First-principles data

compound, symmetry, case, theory, remark, result, measured
Mo5Ge3, I4/mcm, -, r2SCAN, -, bulk modulus B 231 GPa, -
PaPt5Al, P4/mmm, -, r2SCAN, -, bulk modulus B 203 GPa, -
Co3Ni4Ga5, P3m1, -, r2SCAN, -, V/N 12 Å^3/atom, -
ilmenite-type CuVO3, R-3, -, HSE06 with spin-orbit coupling, -, minimum direct gap minus fundamental gap from HSE06 with spin-orbit coupling 0.04 eV; decrease in the HSE06 bandgap on including SOC 0.02 eV, -
YAuTe2, P3m1, -, r2SCAN, -, V/N 31 Å^3/atom, -
ZrNbO4, C2/m, -, r2SCAN, -, r2SCAN electronic dielectric constant 6.12, -
Na3In2AlTe6, I-42d, -, r2SCAN+rVV10, -, D_calc 4.22 g/cm³; energy relative to competing phases 18 meV per atom; crystal binding energy relative to isolated atoms 3.03 eV per atom, -
NaPtAsS2, Pca21, "(010) surface, against: InP", band alignment in G0W0 (on r2SCAN's bands), -, E_vac − E_VBM at the G0W0 level 6.87 eV; G0W0 electron affinity 4.49 eV; E_CBM − E_CBM(InP) for the most stable facet in G₀W₀ 0.05 eV; G0W0 valence band offset (hole barrier) from InP at the most stable surface 0.88 eV; lower of the electron and hole barriers from InP (G0W0) 0.05 eV, -
Ba7Zn2Bi, P1, -, r2SCAN, -, D_calc 4.44 g/cm³; energy relative to competing phases 45 meV per atom; crystal binding energy relative to isolated atoms 2.30 eV per atom; density of states at the Fermi level 0.64 per eV per atom, -
Ag, Pmmm, non-spin-polarized, r2SCAN+rVV10, -, V/N 19 Å^3/atom, Ag (Fm-3m): volume = 17.06 Å³/atom (diffraction)
Be13C5N2, R3m, -, r2SCAN, -, magnetic moment per atom 0.0 Bohr magnetons per atom, -
Co2Zn2N, P4/mmm, -, PBEsol, -, ΔEf 0.1 eV per atom, -
Tb6PtBr10, P-1, -, r2SCAN+rVV10, 4f moments left out, magnetic moment per atom 0.0 Bohr magnetons per atom, -
Al, P63/mmc, -, r2SCAN, -, bulk modulus B 93 GPa, "Al (fcc, Fm-3m): bulk modulus = 76 GPa (298 K, from elastic constants)"
Zn6ScTi2O4N5, Cmc21, -, HSE06, -, calculated direct gap Eg^dir 3.79 eV; D_calc 5.03 g/cm³; energy relative to competing phases 49 meV per atom, -
PbBiAlTiO6, P42/m, -, PBEsol, -, V/N 14 Å^3/atom, -
TiAl2Si, I4/mmm, -, r2SCAN, -, D_calc 3.64 g/cm³; energy relative to competing phases 28 meV per atom; crystal binding energy relative to isolated atoms 4.54 eV per atom; density of states at the Fermi level 0.45 per eV per atom, -
Co3CdN, Pm-3m, -, r2SCAN, -, V/N 11 Å^3/atom, volume = 11.34 Å³/atom (diffraction)
CaScAl3O7, Cc, -, "HSE06 with spin-orbit coupling where it matters, over all directions", -, electron effective mass m* 0.49 m_0, -
PtSn4, Ccce, (010) surface, r2SCAN, -, surface energy σ 0.4 J m-2, -
Na2LiGe3SeS5, P-1, -, HSE06, -, calculated direct gap Eg^dir 2.88 eV; D_calc 2.89 g/cm³, -
β-ZnB4O7, -, -, r2SCAN, -, hole self-trapping energy 0.45 eV; depth of the hole polaron level 1.68 eV, -
BeAs2O6, C2, -, HSE06, -, ΔEf -1.6 eV per atom, -
Cs2Mg2(SO4)3, P213, -, r2SCAN, -, ΔEf -2.1 eV per atom, -